Computed values

## Cd2ZnSeTe2 [Imm2], +1% biaxial strain in the (100) plane
r2SCAN meta-GGA results
CBM effective mass: 0.09 m_0

## Al2NP [P3m1], +2% biaxial strain in (0001), no Poisson relaxation
DFT-LDA results
E_strain: 9.243 meV/atom
mean in-plane stress (negative in compression): 5.123 GPa

## ZrTe [Fm-3m]
MACE-MPA-0 (machine-learned potential) results
formation energy from the elements: -0.5 eV per atom

## CdZnTe2 [P3m1], +0.5% biaxial strain parallel to (0001)
r²SCAN0 results
calculated lowest direct band-gap energy E_dir: 2.481 eV

## Cs2PtGe2 [P-3m1]
DFT (PBEsol) results
formation energy from the elements: 0.0 eV per atom

## Ni2Cu3 [C2/m], -2% uniaxial strain along [100]
DFT (PBEsol) results
remark: doubtful: the average over energy may be far from the value at the Fermi level itself, and can even change the other way
near-Fermi-level density of states (DOS, window half-width ≈ 0.2 eV): 0.806 states/eV per atom

## In4P3As [Cm]
AM05 results
remark: doubtful: it includes the strain energy of another functional's geometry
formation energy from the elements: -0.2 eV per atom

## Ag6S2HCl [C2]
HSE06@PBE results
calculated lowest direct band-gap energy E_dir: 2.364 eV

## wurtzite AlSb [P63mc], +2.4% biaxial strain in the (0001) plane, other dimensions held
DFT (PBE) results
E_strain: 12.54 meV/atom
mean in-plane stress (negative in compression): 2.659 GPa

## β-Si3N4 [P63/m], -2.4% biaxial strain parallel to (0001)
non-SCC DFTB (tight binding) results
cell volume per atom: 10 Å³/atom
measured: unstrained Si3N4 (P63/m): volume 10.40 Å³/atom (295 K, diffraction)

## La2TiRuO6 [P4/mmm]
DFT (PBE) results
D_calc: 6.967 g cm⁻³
nearest-neighbor distance averaged over all atoms: 2.117 Å
unit-cell edge length a: 5.548 Å
lattice constant c: 4.047 Å
average nearest-neighbor distance at the 6-coordinate Ru site: 2.015 Å

## zincblende CdSe [F-43m], +1% biaxial strain parallel to (001)
bond-order (force field) results
lowest zone-center optical phonon frequency (negative if imaginary): 223.1 cm⁻¹

## Ti3W3Al2C4 [P-3m1]
DFT (PBEsol) results
cell volume per atom: 12 Å³/atom

## Cu, -1.5% biaxial strain parallel to (110)
PET-OMAD-S (machine-learned potential) results
E_strain: 4.131 meV/atom
mean in-plane stress (negative in compression): -3.894 GPa

## InGaSe2 [P4/mmm], +3% biaxial strain in the (001) plane
DFT (PBEsol) results
strain perpendicular to the (001) plane: -2.576 %

## Sn3SSeTe [P3m1], constrained to the Pb3SSeTe lattice
DFT (PBEsol) results
calculated lowest direct band-gap energy E_dir: 0.231 eV

## K2IBr [P4/mmm]
r²SCAN+D4 results
formation energy from the elements: -1.9 eV per atom

## Ge3SiO8 [Pmm2]
MACE-MPA-0 (machine-learned potential) results
formation energy from the elements: -2.0 eV per atom

## MgAgAs-type ScAuSn
DFT (PBE) results
cell volume per atom: 23 Å³/atom
measured: volume 22.04 Å³/atom (diffraction)

## Mo, P = 1.5 GPa
MS2 results
cell volume per atom: 15 Å³/atom
measured: Mo (Im-3m) at ambient pressure: volume 15.58 Å³/atom (diffraction)

## Pt2Ru3 [I4/mmm], -0.8% biaxial strain parallel to (001)
DFT (PBE) results
near-Fermi-level density of states (DOS, window half-width ≈ 0.2 eV): 1.126 states/eV per atom
E_strain: 2.814 meV/atom
mean in-plane stress (negative in compression): -3.929 GPa

## MoSSe [P-6m2], -1% biaxial strain parallel to (0001)
PBE+D3(BJ) results
unit-cell edge length a: 3.178 Å
lattice constant c: 12.45 Å
D_calc: 6.314 g cm⁻³
nearest-neighbor distance averaged over all atoms: 2.458 Å
shortest Mo nearest-neighbour distance: 2.406 Å
largest Mo–ligand distance in the first coordination shell: 2.510 Å

## W3Mo3Co7 [R3m], uniaxial strain ∥ [0001]: +1%
PET-OMat-S (machine-learned potential) results
E_strain: 1.536 meV/atom
longitudinal stress in uniaxial tension (+) or compression (−): 3.800 GPa

## CdZnF4 [I41/a]
DFT (PBE) results
D_calc: 5.326 g cm⁻³
nearest-neighbor distance averaged over all atoms: 2.025 Å
unit-cell edge length a: 5.325 Å
lattice constant c: 11.16 Å
average nearest-neighbor distance at the 8-coordinate Cd site: 2.375 Å